{"compound": "ScAl3N4", "space_group": "R3m", "system": "+1.5% biaxial strain in the (0001) plane", "method": "r2SCAN+D3(BJ)-ATM", "remark": "without LO-TO splitting", "top zone-centre optical mode [cm-1]": 825}
{"compound": "tetragonal PbSrP", "space_group": "P4/nmm, tetragonal", "system": "P = 3 GPa", "method": "DFT-HSE06", "remark": "without LO-TO splitting", "top zone-centre optical mode [cm-1]": 346}
{"compound": "MgCd2ZnTe4", "space_group": "R3m", "method": "DFT-HSE06", "remark": "without LO-TO splitting", "top zone-centre optical mode [cm-1]": 267}
{"compound": "SbGaSSe2", "space_group": "R3m", "method": "rVV10", "remark": "without LO-TO splitting", "top zone-centre optical mode [cm-1]": 365}
{"compound": "Zr4AgGa", "space_group": "I422", "method": "DFT-r2SCAN", "remark": "without LO-TO splitting", "top zone-centre optical mode [cm-1]": 257}
{"compound": "tetragonal Tl₃CuP₂Te₂", "space_group": "P4̄m2, tetragonal", "system": "fixed CuIn₃P₂Te₂ cell", "method": "PET-OMat-S+D3(BJ) (machine-learned potential)", "remark": "without LO-TO splitting", "top zone-centre optical mode [cm-1]": 294}
{"compound": "Te", "space_group": "R-3", "method": "PET-OMAD-S (machine-learned potential)", "remark": "without LO-TO splitting", "top zone-centre optical mode [cm-1]": 125, "measured": "Te (P3221): highest zone-centre phonon 141 cm⁻¹ (Raman at room temperature)"}
{"compound": "tetragonal Zn₂RhSc₃", "space_group": "P4/mmm, tetragonal", "system": "fixed Y₃RhZn₂ cell", "method": "DFT-PBEsol", "remark": "without LO-TO splitting", "top zone-centre optical mode [cm-1]": 215}
{"compound": "orthorhombic Cu₅As", "space_group": "Cmmm, orthorhombic", "method": "DFT-PBEsol", "remark": "without LO-TO splitting", "top zone-centre optical mode [cm-1]": 227}
{"compound": "monoclinic ordered SbSI₀.₇₅Cl₀.₂₅", "space_group": "Cm, monoclinic", "method": "PET-OMat-S+D3(BJ) (machine-learned potential)", "remark": "without LO-TO splitting", "top zone-centre optical mode [cm-1]": 268}
{"compound": "monoclinic BiYNa₂O₄", "space_group": "P2/m, monoclinic", "method": "SevenNet-l3i5 (machine-learned potential)", "remark": "without LO-TO splitting", "top zone-centre optical mode [cm-1]": 467}
{"compound": "HfZr2GeO8", "space_group": "C2/m", "method": "DFT-r2SCAN", "remark": "without LO-TO splitting", "top zone-centre optical mode [cm-1]": 802}
{"compound": "Cr2GaC", "space_group": "R3m", "method": "DFT-HSE06", "remark": "without LO-TO splitting", "top zone-centre optical mode [cm-1]": 734}
{"compound": "L12 TaIr3", "space_group": "Pm-3m", "system": "at 2 GPa", "method": "DFT-HSE06", "remark": "without LO-TO splitting", "top zone-centre optical mode [cm-1]": 191}
{"compound": "La2Co4AsP3", "space_group": "Amm2", "method": "DFT-r2SCAN", "remark": "without LO-TO splitting", "top zone-centre optical mode [cm-1]": 379}
{"compound": "cubic AuMoNb₂", "space_group": "Fm3̄m, cubic", "method": "MACE-MPA-0 (machine-learned potential)", "remark": "without LO-TO splitting", "top zone-centre optical mode [cm-1]": 145}